A 2D form of TaTeSe (+1.6% uniaxial strain in its plane, at right angles to a shortest lattice vector) was studied in r²SCAN, where its work function equals 5.19 eV.
Within LAK, AgNi2Al3 (P2/m) is found to have a density of states within about 0.2 eV of the Fermi level of 0.303 states/eV per atom.
ZrTaNb2N4 (P3m1) was studied in r²SCAN (remark: doubtful: it includes the strain energy of another functional's geometry), where its energy of formation equals -1.42 eV per atom.
Within WC, MnFe3Ni4 (I4/mmm) is found to have a net moment of 1.73 μB per atom.
ordered Ge0.25Si0.75O2 (Cmmm) (+2.4% biaxial strain in the (001) plane, other dimensions held) was studied in rigid-ion Morse (force field), where its energy relative to the unstrained cell equals 16.56 meV/atom and its mean in-plane stress, positive in tension equals 11.74 GPa.
YAu3 (Pm-3m) was studied in PBEsol (remark: without LO-TO splitting), where its top optical phonon equals 151 cm⁻¹.
Within PET-OMat-S (machine-learned potential), Sc2BN3 (P63mc) is found to have a lowest optical phonon at the zone centre (negative if imaginary) of -294.1 cm⁻¹.
SbB3N4 (Pmm2) was studied in r2SCAN+D4, where its density of states within about 0.2 eV of the Fermi level equals 0.203 states/eV per atom.
Within PBE+D3(BJ), MoSeTe (P63mc) (-0.5% biaxial strain in the (0001) plane) is found to have a volume of 21.6 Å³ per atom.
Within PET-MAD-S 1.6 (machine-learned potential), Hf2AuCuSi4 (P-4m2) (+1.6% biaxial strain in the (110) plane, other dimensions held) is found to have an energy relative to the unstrained cell of 7.214 meV/atom and a mean in-plane stress, positive in tension of 4.440 GPa.
Within HSE06@PBE, Mg4AlNbO8 (I-4) is found to have a calculated band gap of 5.16 eV.
Within PBE+U, CsNaMnO3 (Cmcm) is found to have an energy of formation of -1.81 eV per atom.
Within PET-OMAD-S (machine-learned potential), TiWAl4 (Amm2) is found to have a lowest optical phonon at the zone centre (negative if imaginary) of 149.9 cm⁻¹.
Within PBEsol, KLaHf2O6 (I-42m) is found to have a calculated band gap of 4.05 eV.
PdCo3 (P-6m2) was studied in MACE-MPA-0 (machine-learned potential), where its bulk modulus equals 190 GPa.
Within LAK, HfNb2TaC4 (R3m) is found to have a density of states within about 0.2 eV of the Fermi level of 0.279 states/eV per atom.
Zn2NiO3 (P-3m1) (-2% biaxial strain in the (0001) plane) was studied in LDA, where its calculated band gap equals 0.41 eV.
Within r²SCAN, GeSc4Te7 (P-3m1) is found to have a mean electron mass of 0.65 electron masses.
SiO2 (P6422) (+1% uniaxial strain along [11-20], other dimensions held) was studied in non-SCC DFTB (tight binding), where its energy relative to the unstrained cell equals 0.841 meV/atom and its uniaxial stress, positive in tension equals 2.077 GPa.
Within PBE, SrReH9 (P63/mmc) is found to have a lattice constant a of 5.048 Å, a lattice constant c of 9.231 Å, a density of 4.612 g/cm³ and a mean distance to the nearest neighbour of 1.781 Å.
ordered Ga1.5Al0.5O3 (R3) was studied in SevenNet-0 (machine-learned potential), where its energy of formation equals -2.15 eV per atom.
2H-tungsten(IV) selenide was studied in rev-vdW-DF2, where its mean electron mass equals 0.51 electron masses.
Within r²SCAN, NaFeSn2O6 (C2/c) (+1.6% biaxial strain in the (001) plane) (remark: not the ground state) is found to have a lattice constant a of 11.70 Å, a lattice constant b of 9.128 Å, a lattice constant c of 5.698 Å, a density of 4.879 g/cm³, a mean distance to the nearest neighbour of 2.028 Å and a shortest distance from Fe to its first shell of neighbours of 2.019 Å.
Within PBE+D3(BJ), ordered Ti0.5Zr0.5S2 (P3m1) (-1.5% uniaxial strain along [11-20]) is found to have a lowest optical phonon at the zone centre (negative if imaginary) of 17.75 cm⁻¹.
Ga2AlN3 (P3m1) was studied in B3LYP, where its calculated smallest direct gap equals 4.286 eV. As measured, Ga2AlN3 (alloy, P63mc) has a band gap of 4.09 eV (film, photoluminescence peak).
Within r²SCAN, WMnO4 (Cmmm) is found to have a calculated band gap of 0.00 eV.
Within PBE+D3(BJ), ordered WReS2Te0.5Se1.5 (Pm) (at 1.5 GPa) is found to have a density of states within about 0.4 eV of the Fermi level of 0.387 states/eV per atom.
Within PBEsol, ordered Ba0.5Ca0.5NbO3 (P4/mmm) (-4.5% biaxial strain in the (001) plane) is found to have a volume of 12.2 Å³ per atom.
Within PBE, ordered Ba0.5Ca0.5TiO3 (R3m) is found to have a mean electron mass of 1.32 electron masses.
rock salt lanthanum monotelluride (Fm-3m) was studied in PBE (remark: without LO-TO splitting), where its top optical phonon equals 146 cm⁻¹.
Within PBE, 8H-carborundum is found to have a lattice constant a of 3.100 Å, a lattice constant c of 20.27 Å, a density of 3.156 g/cm³, a mean distance to the nearest neighbour of 1.898 Å, a shortest distance from C to its first shell of neighbours of 1.898 Å and a longest distance from C to its first shell of neighbours of 1.906 Å. In the lab, it shows a = 3.079, c = 20.146 Å (8-layer polytype, diffraction). In the lab, SiC (phase not stated) shows a density of 3.2 g/cm³ (fibre).
high-temperature clinoenstatite (magnesium metasilicate) (C2/c) (-1% uniaxial strain along [010]) was studied in PBEsol, where its hole mass (harmonic mean over directions) equals 3.323 m_e, its energy relative to the unstrained cell equals 0.482 meV/atom and its uniaxial stress, positive in tension equals -1.211 GPa.